SCAN gives Mg$_2$ZnTe$_3$ (P-3m1, #164) a density of states N(E) averaged over approximately E$_F$ ± 0.2 eV of 0.156 states/eV per atom.

N12 gives Sc2O2IBr (C2/m) a mean clamped-ion dielectric constant of 4.624 and a directionally averaged long-wavelength refractive index of 2.150.

optB88-vdW predicts that ordered SnSe$_{0.75}$Te$_{0.25}$ (Pmmm, #47) (remark: doubtful: it includes the strain energy of another functional's geometry) has a formation energy from the elements of -0.4 eV/atom.

HISS predicts that CoSi (Pnma) has a volume of 11 Å^3/atom.

mBEEF predicts that Cs$_2$KMoF$_6$ (Fm-3m, #225) has a maximum site-projected spin moment of 2.607 μB.

SOGGA11 gives Na$_2$SrSiO$_4$ (I-42m, #121) (remark: doubtful: it relaxed to a cell whose proportions differ from the given one's by over 8%; without LO-TO splitting) a highest Γ-point phonon frequency of 860 1/cm.

GGA-PBEsol predicts that CsAlSi (P6$_3$/mmc, #194) has a K$_0$ of 32 GPa.

GGA-PBEsol gives KIrSe$_2$ (P-3m1, #164) (remark: without LO-TO splitting) a highest Γ-point phonon frequency of 222 1/cm.

MACE-MPA-0 (machine-learned potential) gives LaYSbC$_2$ (I4mm, #107) a volume of 22 Å^3/atom.

As measured, Zn0.8Mg0.2O (alloy, wurtzite, P63mc) has an optical gap of 3.75 eV (film, 300 K, nominal composition, Mg fraction 0.1725 by EDX, Tauc plot of absorption). GW (G0W0 from r2SCAN) predicts that MgZn4O5 (I4/mmm) (+1.5% biaxial strain in the (100) plane) has a calculated E$_{gap}$ of 3.0 eV.

rVV10 predicts that AlSeH (P1) has a lowest Γ-point phonon frequency excluding acoustic modes (imaginary reported as negative) of 62.21 1/cm.

HSE06+D3(BJ) gives LaTeCl (Pmmn, #59) a calculated E$_{gap}$ of 2.6 eV.

HSE06 hybrid DFT predicts that Ca$_4$NPTe (Cmcm, #63) has a calculated E$_{gap}$ of 1.5 eV.

r2SCAN meta-GGA gives CuPt4 (I4/m) (+1.6% biaxial strain in the (001) plane, other dimensions held) a lowest Γ-point phonon frequency excluding acoustic modes (imaginary reported as negative) of 90.19 1/cm.

vdW-DF3-opt2 predicts that Cd$_4$Co (I4/m, #87) has a volume of 19 Å^3/atom.

vdW-DF2 predicts that InPO$_4$ (F-43m, #216) has a lowest Γ-point phonon frequency excluding acoustic modes (imaginary reported as negative) of -143.7 1/cm.

MACE-MPA-0 (machine-learned potential) gives SrMo$_2$Si$_2$C (P4/mmm, #123) a lowest Γ-point phonon frequency excluding acoustic modes (imaginary reported as negative) of 114.7 1/cm.

BLYP predicts that Hf$_2$BSe MAX phase has a volume of 18 Å^3/atom.

BEEF-vdW predicts that Ta$_2$Ru (I4/mmm, #139) has a basal-plane ρλ of 7.077 10⁻¹⁶ Ω m² and a ρ$_0$ × λ (∥ c) of 11.60 10⁻¹⁶ Ω m².

Measurements on unstrained CeCuGe (P63/mmc) find a saturation moment per atom of 0.4 μB (powder, 4.2 K, magnetization to 35 T extrapolated to zero field). GGA-PBEsol gives CeCuGe (P6$_3$/mmc, #194) (biaxial ε$_∥$ = -1.6%, (0001) plane) a net spin moment of 0.3 μB/atom.

HISS+SOC gives Te2P2S (R-3m) (on the lattice of Te2As2S) a calculated minimum vertical band gap of 1.162 eV.

HSE06+D3 gives InSiTe3 (P-31m) a volume of 31 Å^3/atom.

GGA-PBEsol predicts that TiCu3 (P4/mmm) (remark: without LO-TO splitting) has a highest Γ-point phonon frequency of 268 1/cm.

r2SCAN+SOC predicts that SrAg$_5$ (F-43m, #216) has a calculated E$_{gap}$ of 0.0 eV.

HSE06 hybrid DFT predicts that ZnGdPtGe2 (I-4m2) has a formation energy from the elements of -0.8 eV/atom.

DD-RSH-CAM predicts that NaScCdF$_6$ (P3, #143) has a calculated E$_{gap}$ of 11.0 eV.

r2SCAN+D3(BJ) predicts that CdSiP$_2$ chalcopyrite (under uniaxial strain of +1.5% in the [100] direction) has a volume of 21 Å^3/atom.

GGA-PBEsol gives SrCaPb2TeSe3 (Pm) a transverse elastic wave velocity in the polycrystal of 2.046 km s⁻¹ and an elastic Debye temperature θ$_D$ of 218.9 K.

PBEsol0 predicts that HfSn$_2$S$_4$Se$_2$ (Cm, #8) (under biaxial strain of +2.4% in the (001) plane, other dimensions fixed) has a calculated E$_{gap}$ of 1.8 eV.

optPBE-vdW gives CuAlSTe (I212121) a calculated minimum vertical band gap of 0.850 eV.

r2SCAN+rVV10 gives SnPb3Cl4I4 (P1) a formation energy from the elements of -1.1 eV/atom.

r2SCAN meta-GGA gives Ta$_2$V$_5$ (I4/mmm, #139) a density of states N(E) averaged over approximately E$_F$ ± 0.2 eV of 1.477 states/eV per atom.